Simulation summary

PET-MAD-S 1.6 (machine-learned potential) run on MoP (P-6m2), -2% biaxial strain in the (11-20) plane finished: volume = 14 Å³/atom; vs observed: unstrained MoP (P-6m2): volume = 14.35 Å³/atom (diffraction)
PBEsol run on wurtzite InN finished: volume = 16 Å³/atom; vs observed: volume = 15.39 Å³/atom (diffraction)
MACE-MPA-0 (machine-learned potential) run on WPt5 intermetallic (P4/mmm), at a pressure of 20 GPa finished: volume = 15 Å³/atom
r²SCAN run on Li6AsBi (P-6m2) finished: volume = 19 Å³/atom
PBEsol run on W3VMn8 (P3m1), +2.4% biaxial strain in the (0001) plane finished: volume = 12 Å³/atom
PBEsol run on Zr4TiTaN6 (zirconium titanium tantalum nitride) (Amm2), (100)-plane biaxial strain: -1% finished: volume = 11 Å³/atom
PBEsol run on NbTa2Pt2Al4 intermetallic (C222), at a pressure of 4 GPa finished: volume = 16 Å³/atom
PBEsol run on Sn5CdTe6 (tin cadmium telluride) (C2/m), +2% uniaxial deformation along [010] finished: volume = 30 Å³/atom
r²SCAN run on Ca3Mg intermetallic (Cmcm), +1.5% uniaxial deformation along [001] finished: volume = 38 Å³/atom
r²SCAN run on UCuSn intermetallic (P63/mmc), (0001)-plane biaxial strain: +3% finished: volume = 21 Å³/atom
optB88-vdW run on 2H-NbS2 finished: volume = 19 Å³/atom
vdW-DF3-opt2 run on AgGaSe2 (silver gallium selenide) (P-4m2) finished: volume = 25 Å³/atom; vs observed: AgGaSe2 (I-42d): volume = 24.26 Å³/atom (diffraction)
r²SCAN run on Sc4RuCu2Zn intermetallic (R-3m) finished: volume = 17 Å³/atom
PBEsol run on CrSi (P21/c) finished: volume = 12 Å³/atom; vs observed: CrSi (P213): volume = 12.33 Å³/atom (diffraction)
HSE06+D3 run on S (P21/c) finished: volume = 28 Å³/atom; vs observed: S (Fddd): volume = 25.52 Å³/atom (diffraction)
r²SCAN run on In4Ni4Co4Zr3Hf (P-43m) finished: volume = 16 Å³/atom
PBEsol run on Ta4AlGa (Cmmm) finished: volume = 17 Å³/atom
MACE-MPA-0 (machine-learned potential) run on W3ReMn8 intermetallic (P3m1) finished: volume = 12 Å³/atom
r²SCAN run on Ti2Ta2S6TeSe (Cm) finished: volume = 22 Å³/atom
r²SCAN run on NiAs-type SnIr (P63/mmc), (11-20)-plane biaxial strain: -1.5% finished: volume = 19 Å³/atom; vs observed: unstrained SnIr (P63/mmc): volume = 19.05 Å³/atom (diffraction)
PBEsol run on rock-salt InAs (Fm-3m), at a pressure of 1 GPa finished: volume = 22 Å³/atom; vs observed: InAs (F-43m) at ambient pressure: volume = 27.79 Å³/atom (diffraction)
rVV10 run on Sn3HfSSe7 (Cm), +1% uniaxial strain along [010] finished: volume = 27 Å³/atom
r²SCAN+rVV10 run on CrCo2 intermetallic (Cmcm), (001)-plane biaxial strain: +1% finished: volume = 10 Å³/atom
r²SCAN run on Ta3Ru4Zn intermetallic (R-3m) finished: volume = 15 Å³/atom